DFT results

* CrAl [Pnma]: DFT-r2SCAN (remark: doubtful: the cell isn't fully relaxed) largest local magnetic moment (spin contribution) 2.478 μ_B
* V2NbMoTe8 [Pmm2, No. 25], Sn dopant on a vanadium site (Sn_V) (site 1 of 2), 1 in every 4 substituted: DFT-HSE06 largest local magnetic moment (spin contribution) 1.909 μ_B
* (110) MnPt4Ni5 surface [P4/m, No. 83], slab thickness = 8.4 Å: DFT-HSE06 (remark: doubtful: the result may have an error that comes from the set-up or the analysis) largest local magnetic moment (spin contribution) 4.154 μ_B
* Y2NiF8 [C2/m], (001) surface, 8.6 Å film: DFT-PBEsol largest local magnetic moment (spin contribution) 1.678 μ_B
* (001) NiSiO3 surface [C2/c, No. 15], slab thickness = 9.7 Å: DFT-r2SCAN largest local magnetic moment (spin contribution) 1.698 μ_B
* Co2BiO6 [P-31m, No. 162]: HISS largest local magnetic moment (spin contribution) 0.239 μ_B
* alpha-MnO2: DFT-r2SCAN (remark: not the ground state) largest local magnetic moment (spin contribution) 2.666 μ_B; vs observed: MnO2 (rutile, P42/mnm): ordered moment = 2.34 μB (for Mn, neutron scattering)
* Mg2MnI4Br2 [C2/m, No. 12]: DD-RSH-CAM largest local magnetic moment (spin contribution) 4.762 μ_B
* ScMnF5 [C2/c, No. 15]: DFT-r2SCAN largest local magnetic moment (spin contribution) 4.341 μ_B
* NiC4N6 [P42/mnm, No. 136]: DFT-PBEsol largest local magnetic moment (spin contribution) 1.551 μ_B; vs observed: NiC4N6 (Pnnm): ordered moment = 2.21 μB (for Ni, neutron powder diffraction)
* HoPO4 [I41/amd], (110) surface, 7.3 Å film: DFT-PBEsol largest local magnetic moment (spin contribution) 3.874 μ_B
* ZrTi2Sn2Se10, neutral Ti vacancy in a sheet, 30-atom cell: BEEF-vdW largest local magnetic moment (spin contribution) 0.241 μ_B